First-principles data

Task: estimate the rigid-ion Morse (force field) result for Sr3Ti2ZrO9 [P-3m1].
Answer: bulk modulus 170 GPa

Q: What does PET-OMat-S (machine-learned potential) give for Pd4Au3Al [I4/mmm]?
A: The bulk modulus is 150 GPa.

Q: What does r2SCAN meta-GGA give for AlCoCuNi [Pmmm]?
A: The bulk modulus is 169 GPa.

Q: What does MACE-MPA-0 (machine-learned potential) give for Na3SeO4H [P-43m]?
A: The bulk modulus is 36 GPa.

Task: estimate the PET-OMat-S (machine-learned potential) result for Ag2ZnCl4 [I-42m].
Answer: bulk modulus 14 GPa

Task: estimate the MACE-MPA-0 (machine-learned potential) result for Y2NBi [P4/nmm].
Answer: bulk modulus 78 GPa

Task: estimate the MACE-MPA-0+D3(BJ) (machine-learned potential) result for ordered Ga2Se0.5S2.5 [Cm].
Answer: bulk modulus 42 GPa

Q: What does WC give for MgTlBi [F-43m]?
A: The bulk modulus is 36 GPa.

Task: estimate the DFT (PBEsol) result for AgCuAl4 [R-3m].
Answer: bulk modulus 98 GPa

Task: estimate the HSE06 hybrid DFT result for LuHfN [P-6m2].
Answer: bulk modulus 130 GPa

Task: estimate the AFQMC result for cubic CaGeO3 perovskite.
Answer: bulk modulus 213 GPa
Experimentally, CaGeO3 (Pnma) has a bulk modulus of 194.6 GPa (ultrasonic interferometry with synchrotron X-rays).

Q: What does PET-OMAD-S+D3(BJ) (machine-learned potential) give for Ba2CaH6 [Fm-3m]?
A: The bulk modulus is 29 GPa.